{"formula": "fluorite-type CoSi₂", "sg": "Fm3̄m, No. 225", "case": "biaxial ε∥ = -2.25%, (111) plane", "xc": "GGA-PBE", "cell volume per atom [A^3/atom]": 12.6, "experimental value": "unstrained CoSi2 (Fm-3m): volume = 12.87 Å³/atom (diffraction)"}
{"formula": "hexagonal Cu1 Li1 S1", "sg": "P6₃/mmc, No. 194", "case": "biaxial ε∥ = +1%, (0001) plane", "xc": "GGA-PBE", "cell volume per atom [A^3/atom]": 15.3}